First-principles data

At the GGA-PBEsol level, alpha-MnS shows a Mn spin moment of 2.98 μ_B. Measurements on MnS (Fm-3m) find an ordered moment of 5 μB (α, for Mn, low temperature, neutron diffraction).
At the vdW-DF-cx level, hübnerite (manganese(II) tungstate) shows a Mn spin moment of 3.88 μ_B. As measured, MnWO4 (P2/c) has an ordered moment of 4.5 μB (wolframite, monoclinic P2/c, for Mn, 9 K, neutron diffraction).
At the revPBE+D3 level, columbite-(Mn) (MnNb$_{2}$O$_{6}$) (remark: D3 may have made this false) shows a Mn spin moment of 4.00 μ_B.
At the rev-vdW-DF2 level, Heusler Ru2MnGa [Fm-3m] shows a Mn spin moment of 2.54 μ_B.
According to HSEsol, Heusler Mn2VAl [Fm-3m] has a Mn spin moment of 3.79 μ_B and a V spin moment of 2.39 μ_B. Experimentally, it has an ordered moment of 1.5 μB (for Mn, give or take 0.3, by neutron diffraction) and an ordered moment of 0.9 μB (for V, by neutron diffraction).
At the optB88-vdW level, MnPS$_{3}$ [No. 12] shows a Mn spin moment of 4.16 μ_B. When it is measured, the ordered moment is 4.43 μB (for Mn, by neutron diffraction).
According to PBEsol with its own U and V, BaMnO3 [P63mc] (on the r2SCAN+U structure) has a Mn spin moment of 2.68 μ_B. In the lab, BaMnO3 (P63/mmc) shows an ordered moment of 1.31 μB (for Mn, 1.7 K, neutron powder diffraction).
According to rev-vdW-DF2, tetragonal Mn$_{2}$B [No. 140] has a Mn spin moment of 0.89 μ_B and a B spin moment of 0.00 μ_B.